{"formula": "orthorhombic Zr2CN", "sg": "Pmmn", "xc": "DFT-PBEsol", "cell volume per atom [Å³ per atom]": 12.3}
{"formula": "orthorhombic intermetallic PtAgCuIn", "sg": "Pmmm", "xc": "DFT-PBEsol", "cell volume per atom [Å³ per atom]": 15.7}
{"formula": "trigonal InGa3Te2Se2", "sg": "P3m1", "case": "at 2 GPa", "xc": "PBE+D3(BJ)", "cell volume per atom [Å³ per atom]": 26.8}
{"formula": "orthorhombic samarium neodymium cobalt silicide (SmNd2CoSi2)", "sg": "Pnma", "xc": "DFT-PBE", "cell volume per atom [Å³ per atom]": 23.5}
{"formula": "15R-ZnS", "sg": "R3m", "case": "-1% uniaxial strain along [1-100]", "experiment": "unstrained ZnS (15-layer polytype, R3m): volume = 19.85 Å³/atom (diffraction)", "xc": "Stillinger-Weber (force field)", "cell volume per atom [Å³ per atom]": 19.7}
{"formula": "orthorhombic barium lead titanium oxide (BaPbTi2O6)", "sg": "Pmm2", "case": "+2% uniaxial strain along [001]", "xc": "SevenNet-0 (machine-learned potential)", "remark": "doubtful: it relaxed to a cell whose proportions differ from the given one's by over 8%", "cell volume per atom [Å³ per atom]": 14.3}
{"formula": "zinc blende GaAs", "sg": "F-43m", "case": "+3% biaxial strain in the (001) plane", "experiment": "unstrained GaAs (F-43m): volume = 22.59 Å³/atom (diffraction)", "xc": "Tersoff (force field)", "cell volume per atom [Å³ per atom]": 23.4}
{"formula": "hexagonal potassium magnesium scandium hydride (KMgScH6)", "sg": "P-6m2", "xc": "MACE-MPA-0 (machine-learned potential)", "cell volume per atom [Å³ per atom]": 10.2}
{"formula": "trigonal Zn3SeTe2", "sg": "P3m1", "xc": "Stillinger-Weber (force field)", "cell volume per atom [Å³ per atom]": 26.4}
{"formula": "trigonal In5BN6", "sg": "P3m1", "xc": "DFT-PBEsol", "cell volume per atom [Å³ per atom]": 14.0}
{"formula": "trigonal MgSiP2", "sg": "P3m1", "experiment": "MgSiP2 (I-42d): volume = 20.65 Å³/atom (diffraction)", "xc": "MACE-MPA-0 (machine-learned potential)", "cell volume per atom [Å³ per atom]": 21.4}
{"formula": "orthorhombic SnGeO4", "sg": "Cmmm", "case": "+1.5% uniaxial strain along [100]", "xc": "PET-MAD-S 1.6 (machine-learned potential)", "cell volume per atom [Å³ per atom]": 10.8}
{"formula": "Au2O3I", "sg": "R-3m", "case": "at 12 GPa", "xc": "DFT-PBEsol", "cell volume per atom [Å³ per atom]": 14.8}
{"formula": "Ga4AlN5", "sg": "I-4m2", "case": "-0.75% biaxial strain in the (100) plane", "xc": "DFT-PBEsol", "cell volume per atom [Å³ per atom]": 11.2}
{"formula": "monoclinic Si4GeSn3", "sg": "P2", "case": "-1% biaxial strain in the (001) plane", "xc": "DFT-PBE", "cell volume per atom [Å³ per atom]": 25.9}
{"formula": "cubic barium calcium titanium oxide (BaCaTi2O6)", "sg": "Fm-3m", "case": "+1.5% biaxial strain in the (111) plane", "xc": "DFT-r2SCAN", "cell volume per atom [Å³ per atom]": 12.4}
{"formula": "orthorhombic intermetallic CoAuSn8", "sg": "C222", "xc": "DFT-PBEsol", "cell volume per atom [Å³ per atom]": 23.2}
{"formula": "orthorhombic hafnium niobium nitride (HfNbN2)", "sg": "Pmmn", "xc": "PET-MAD-S 1.6 (machine-learned potential)", "cell volume per atom [Å³ per atom]": 11.1}
{"formula": "SnSiO4", "sg": "F-43m", "xc": "rigid-ion Morse (force field)", "cell volume per atom [Å³ per atom]": 22.5}
{"formula": "rhombohedral PtCuOSe", "sg": "R3m", "xc": "optB86b-vdW", "cell volume per atom [Å³ per atom]": 14.4}
{"formula": "trigonal Al2BN3", "sg": "P3m1", "xc": "DFT-r2SCAN", "cell volume per atom [Å³ per atom]": 9.0}
{"formula": "CoAl", "sg": "P-6m2", "xc": "DFT-PBEsol", "cell volume per atom [Å³ per atom]": 11.9}
{"formula": "tetragonal scandium gallium nitride (ScGaN2)", "sg": "P4/mmm", "case": "at 12 GPa", "xc": "DFT-r2SCAN", "cell volume per atom [Å³ per atom]": 10.0}
{"formula": "rhombohedral Cr6PAs5", "sg": "R32", "xc": "SevenNet-l3i5 (machine-learned potential)", "cell volume per atom [Å³ per atom]": 15.7}
{"formula": "hexagonal sodium lithium sulfide (Na3LiS4)", "sg": "P-6m2", "case": "-1% uniaxial strain along [0001]", "xc": "PET-MAD-S 1.6 (machine-learned potential)", "cell volume per atom [Å³ per atom]": 20.6}
{"formula": "tetragonal Ge4S2SeTe", "sg": "I-4m2", "case": "at 2 GPa", "xc": "DFT-PBE", "cell volume per atom [Å³ per atom]": 21.9}
{"formula": "cubic RbSrLaWO6", "sg": "F-43m", "xc": "MACE-MPA-0 (machine-learned potential)", "cell volume per atom [Å³ per atom]": 16.2}
{"formula": "orthorhombic niobium tungsten oxide (NbWO4)", "sg": "Cmmm", "xc": "PET-MAD-S 1.6 (machine-learned potential)", "cell volume per atom [Å³ per atom]": 11.4}
{"formula": "monoclinic PtNi3GeSi3", "sg": "Pm", "case": "-2.4% biaxial strain in the (001) plane", "xc": "MACE-MPA-0 (machine-learned potential)", "cell volume per atom [Å³ per atom]": 13.0}
{"formula": "rhombohedral sodium titanium tungsten oxide (Na2TiWO6)", "sg": "R3", "case": "-1% uniaxial strain along [11-20]", "xc": "SevenNet-l3i5 (machine-learned potential)", "cell volume per atom [Å³ per atom]": 11.6}
{"formula": "tetragonal Zn4SnSiO8", "sg": "I-4", "xc": "DFT-r2SCAN", "cell volume per atom [Å³ per atom]": 12.3}
{"formula": "rhombohedral lithium tantalum niobium oxide (Li2TaNbO6)", "sg": "R-3", "xc": "SevenNet-0 (machine-learned potential)", "cell volume per atom [Å³ per atom]": 11.0}